1. Sr2MnWO6 [P21/c], neutral O vacancy (site 1 of 3), 40-atom cell: PBEsol (remark: not the ground state) net spin moment of the cell 18 μB, largest spin moment on one atom 4.023 μB
2. D019 MoCo3 [P63/mmc], V substituting for Mo, 1 in 6: PBEsol density of states within about 0.4 eV of the Fermi level 0.911 states/eV per atom, spin polarisation near the Fermi level -2.67 %, net spin moment of the cell 4.349 μB, largest spin moment on one atom 0.321 μB
3. VCo3 [P63/mmc], (0001) surface, 18.0 Å film: MACE-MPA-0 (machine-learned potential) surface energy 2.33 J/m2
4. HgCdS2 [P3m1, no. 156], (11-20) slab, 6.2 Å thick: HSE12s ionization energy 6.54 eV
5. Mo2CeCSi2 [P4/mmm, no. 123], As incorporated on the Si sublattice, 1/8 substitution: r2SCAN substitution energy 0.02 eV
6. M-yttrium tantalate [C2/c, no. 15], Ir incorporated on the Ta sublattice, 1/4 substitution: r2SCAN (remark: doubtful) theoretical widest gap near the Fermi level 1.412 eV; vs expt.: undoped YTaO4 (C2/c): band gap 5.0 eV (transmittance)
7. Sn2Se3 [R-3c], (0001) surface, 6.5 Å film: r2SCAN+D3(BJ) (remark: doubtful: it includes the strain energy of another functional's geometry) surface energy 0.17 J/m2
8. Ba6NiCu [P-31c], Zn substituting for Ni, 1 in 4: PET-OMat-S (machine-learned potential) substitution energy -0.07 eV